DFT results

* Li₂GeI₄ (space group I4/mmm, no. 139): hybrid DFT (HSE06) theoretical VBM–CBM gap 1.3 eV
* In₂GaBAs₄ (space group I4̄2m, no. 121): PBEsol0 theoretical VBM–CBM gap 1.4 eV
* Na₆AsPS₈ (space group Pm, no. 6), +1% uniaxial strain along [001]: vdW-DF-cx theoretical VBM–CBM gap 2.3 eV
* WRh (space group Pmma, no. 51): HSEsol theoretical VBM–CBM gap 0.0 eV [observed: WRh (phase not stated): band gap 0 eV (a metal, no gap)]
* FePb₄S₂Te₃ (space group I4mm, no. 107): DFT (r2SCAN) theoretical VBM–CBM gap 0.0 eV
* C₆H₈Cl₆Cu₂N₄ (space group P1̄, no. 2), -1.6% biaxial strain in the (001) plane: M11 (remark: not the ground state) theoretical VBM–CBM gap 8.2 eV
* C₁₀H₁₀O₄Te₂ (space group P1̄, no. 2), at 0.5 GPa: HSE06+D3 theoretical VBM–CBM gap 3.3 eV
* SnSiC4N8 (space group P-43m): DFT (PBEsol) theoretical VBM–CBM gap 3.8 eV
* CdSiO3 (space group P21/c), -1% uniaxial strain along [010]: PBEsol+D3 theoretical VBM–CBM gap 2.7 eV [observed: unstrained CdSiO3 (P21/c): band gap 5.1 eV (powder, 10 K, synchrotron UV-VUV luminescence excitation edge)]
* NbW₃Se₇Te (space group P3m1, no. 156), -3% uniaxial strain along [1-100]: HSE12 theoretical VBM–CBM gap 0.0 eV
* MnNiV₂O₇ (space group C2, no. 5), -1.5% uniaxial strain along [001]: hybrid DFT (HSE06) (remark: not the ground state; doubtful: it relaxed to a cell whose proportions differ from the given one's by over 8%) theoretical VBM–CBM gap 3.1 eV
* Ag₂Sb₂MnSe₆ (space group C2/m, no. 12), on the lattice of Ag2Sb2MnS6: hybrid DFT (HSE06) theoretical VBM–CBM gap 0.0 eV
* Au₂CdSiS₃Te (space group Cm, no. 8): CAM-B3LYP theoretical VBM–CBM gap 3.2 eV
* GaSb (gallium antimonide) (space group P2/m, no. 10), on the lattice of GaBi: DFT (r2SCAN) theoretical VBM–CBM gap 0.0 eV [observed: unstrained GaSb (zincblende, F-43m): band gap 0.81 eV (4 K)]
* YCu2GeP (space group I4mm), on the lattice of YRu2GeP: hybrid DFT (HSE06) theoretical VBM–CBM gap 0.0 eV
* LaPb₂TaO₆ (space group I4/m, no. 87), at 6 GPa: mBJ theoretical VBM–CBM gap 2.7 eV
* LiTiIrSn (space group F4̄3m, no. 216): hybrid DFT (HSE06) theoretical VBM–CBM gap 1.8 eV
* 2H-zinc selenide, -3% uniaxial strain along [11-20]: r2SCANh theoretical VBM–CBM gap 2.3 eV [observed: unstrained ZnSe (wurtzite, P63mc): band gap 2.8 eV (0 K, direct)]
* YCd2Al2 (space group I4/mmm): DFT (LDA) theoretical VBM–CBM gap 0.0 eV
* LuAgMo₂O₈ (space group P3̄m1, no. 164): hybrid DFT (HSE06) theoretical VBM–CBM gap 5.1 eV [observed: LuAgMo2O8 (scheelite-type, I41/a): band gap 3.08 eV]
* NiSn₂P₃ (space group Cm, no. 8): PBEsol+DMFT theoretical VBM–CBM gap 0.0 eV
* CrMn₂I₆ (space group C2/m, no. 12), +0.5% biaxial strain in the (001) plane: vdW-DF (remark: doubtful: the gap is so narrow that the bands may be crossed or inverted) theoretical VBM–CBM gap 0.1 eV
* Cd₄Mg₃S₂Se₅ (space group R3m, no. 160), -1.2% biaxial strain in the (11-20) plane: hybrid DFT (HSE06) theoretical VBM–CBM gap 0.9 eV
* RuCu₄Ni₄ (space group I4/mmm, no. 139): hybrid DFT (HSE06) theoretical VBM–CBM gap 0.0 eV